DFT results

Calculations on Hf2ZrS2Se4 (Cm) with PBE+D3(BJ) yield a mean spacing of neighbouring layers of 5.974 Å. With PET-OMat-S (machine-learned potential), we obtain for HfMoC (P3m1) a formation energy from the elements of -0.46 eV per atom. Calculations on the (100) surface plane of SrPbZrTiO6 (I-4) (8.6-Å-thick slab) with PBE yield an E_vac − E_VBM of 5.81 eV. Calculations on the (001) surface plane of aragonite-type SrCO3 (17.0-Å-thick slab) with PBE+D3 yield an E_vac − E_VBM of 4.07 eV. Calculations on a neutral vacancy on the Zn sublattice in ordered Hg0.5Zn0.5Te (P-4m2) (32-atom simulation cell) with PBE yield a mean outward relaxation of the nearest neighbours around the defect of -0.148 Å and a largest displacement magnitude among host-lattice atoms of 0.161 Å. With PBEsol, we obtain for a (001)-oriented film of WNbSi4 (tungsten niobium silicide) (thickness ≈ 12 Å, As substituted for the outermost Si) a workfunction of 4.76 eV. With r2SCAN, we obtain for the (001) surface plane of Fe (Fm-3m) (13.6-Å-thick slab) (remark: doubtful) a workfunction of 4.98 eV. Experimentally, Fe (Im-3m) has a work function of 4.4 eV ((001) face, approximate value). Calculations on anti-K2NiF4-type Ca4P2O with PBE yield an a of 4.504 Å and a unit-cell parameter c of 15.09 Å. Experimentally, Ca4P2O (I4/mmm) has a = 4.497 Å. With rev-vdW-DF2, we obtain for the (110) surface plane of WGeSi (I4mm) (13.8-Å-thick slab) a surface formation energy of 2.19 J/m2. With PBEsol, we obtain for C substituting for N (site 3 of 3) in Ti3Nb2N5 (titanium niobium nitride) (C2/m) (1-in-15 replacement) a ΔE_sub of 1.55 eV. Calculations on the (111) surface plane of Mn3Ge (manganese germanide) (Pm-3m) (6.2-Å-thick slab) with WC (remark: doubtful: it includes the strain energy of another functional's geometry) yield a surface formation energy of 2.23 J/m2. With rev-vdW-DF2, we obtain for Nb substituting for Zr in ZrSi2 (zirconium silicide) (C2/c) (1-in-10 replacement) a N(E) within ~0.4 eV of EF of 0.291 states/eV per atom.